DFT results

GGA-PBEsol gives Y$_2$Sc$_3$BN$_6$ (P3m1, No. 156) a density of 5.028 g/cm³, a mean distance to the nearest neighbour of 2.208 Å, a lattice constant a of 3.197 Å, a lattice constant c of 15.20 Å and a mean distance from the B site to its 6 nearest neighbours of 2.059 Å.
GW (G0W0@PBE) predicts that InTe (P-6m2) has a calculated band gap of 0.70 eV. Experiment gives InTe (tetragonal TlSe-type, I4/mcm) a band gap of 0.4 eV (77 K, scanning tunnelling spectroscopy).
HSE gives WMoSe2Te2 (P3m1) (+1.5% uniaxial strain along [11-20]) a calculated band gap of 0.90 eV.
DFT-LDA predicts that FePdNi (Imm2, No. 44) (uniaxially strained by -2% along [010]) has a density of states within about 0.2 eV of the Fermi level of 0.727 states/eV per atom, a mean Fermi velocity of 3.675 10⁵ m/s, a spin polarisation near the Fermi level of -55.51 % and a largest spin moment on one atom of 2.869 μB.
DFT-LDA predicts that Bi$_2$Te$_3$ (dibismuth tritelluride) (R$\bar{3}$m, No. 166) (-0.75% equibiaxial strain in (0001)) has a calculated band gap of 0.20 eV. Experiment gives unstrained Bi2Te3 (rhombohedral tetradymite, R-3m) a band gap of 0.17 eV.
GGA-PBE gives a two-dimensional crystal of SnSe$_2$ (stannic selenide) (in-plane strain: -1.5%, biaxial) a lowest optical phonon at the zone centre (negative if imaginary) of 107.5 cm⁻¹.
GGA-PBEsol gives ordered Ta$_{0.5}$Nb$_{0.5}$As$_{0.5}$P$_{0.5}$ (Imm2, No. 44) (+3% equibiaxial strain in (010)) an energy relative to the unstrained cell of 23.73 meV/atom, a mean in-plane stress, positive in tension of 7.710 GPa and a mean Fermi velocity of 3.313 10⁵ m/s.
MACE-MPA-0 (machine-learned potential) predicts that Fe3O5 (Amm2) (+4.5% shear strain between [010] and [100]) (remark: doubtful) has an energy relative to the unstrained cell of 6.004 meV/atom and a shear stress of 3.540 GPa.
GGA-PBE predicts that Pt$_2$ZnSn (F$\bar{4}$3m, No. 216) (under 12 GPa pressure) has a density of states within about 0.2 eV of the Fermi level of 0.432 states/eV per atom and a mean Fermi velocity of 7.776 10⁵ m/s.
r²SCAN predicts that Co3PdB2 (Fmm2) (no spin) (remark: doubtful: it includes the strain energy of another functional's geometry) has an energy relative to the ferromagnetic start of 240.1 meV per Co atom.
r²SCAN gives LuInN$_2$ (P4/mmm, No. 123) a density of 10.03 g/cm³, a mean distance to the nearest neighbour of 2.358 Å, a lattice constant a of 3.334 Å, a lattice constant c of 4.734 Å and a mean distance from the Lu site to its 6 nearest neighbours of 2.361 Å.
PBE+D3(BJ) gives Mo$_4$Te$_3$ (R$\bar{3}$m, No. 166) a lowest optical phonon at the zone centre (negative if imaginary) of 37.04 cm⁻¹.
PW91 predicts that MgHgZn2 (Fm-3m) (on the lattice of MgAuZn2) has a density of states within about 0.2 eV of the Fermi level of 0.282 states/eV per atom and a mean Fermi velocity of 12.02 10⁵ m/s.
DFT-LDA gives WSn2S3Se3 (P3m1) a density of states within about 0.2 eV of the Fermi level of 0.213 states/eV per atom.
GGA-PBEsol gives vacancy-ordered double perovskite Cs2TeCl6 (Fm-3m) (-0.5% uniaxial strain along [110]) a static permittivity of 7.5.
DFT-LDA gives KMgSb (P4/nmm, No. 129) a volume of 29.9 Å³/atom. In experiments on it, the volume is 31.65 Å³/atom (diffraction).